Computed values

ordered W₀.₅Mo₀.₅N [Cm, no. 8] / DFT-PBE / V/N 10.1 Å3/atom
Al₃Au [Pm3̄m, no. 221] / DFT-PBE / V/N 16.6 Å3/atom
Ga₂Al₂N₂AsP [Pm, no. 6] / MACE-MPA-0 (machine-learned potential) / V/N 16.3 Å3/atom
Cd₂Zn₃S₃Te₂ [R3m, no. 160] / Stillinger-Weber (force field) / V/N 25.0 Å3/atom
AlBP₂ [P3m1, no. 156] / PET-OMAD-S (machine-learned potential) / V/N 15.7 Å3/atom
BaSrH₃NO₆ [P6̄, no. 174] / PW91 / V/N 12.5 Å3/atom
AlCu [R3̄m, no. 166] / MACE-MPA-0 (machine-learned potential) / V/N 13.7 Å3/atom; vs experiment: AlCu (C2/m): volume = 14.03 Å³/atom (diffraction)
Nb2CO2Se [P21] / DFT-PBEsol / V/N 15.1 Å3/atom
bronze-phase TiO₂ / DFT (LDA) / V/N 11.5 Å3/atom; vs experiment: TiO2 (P42/mnm): volume = 10.39 Å³/atom (300 K, diffraction)
Ti2PtPdSi2 [Pmn21] / DFT-PBE / V/N 15.0 Å3/atom
Sn₂SiGeO₈ [Pm, no. 6] / DFT-PBE / V/N 10.7 Å3/atom
VNbO4 [Imm2] / DFT-PBE / V/N 18.1 Å3/atom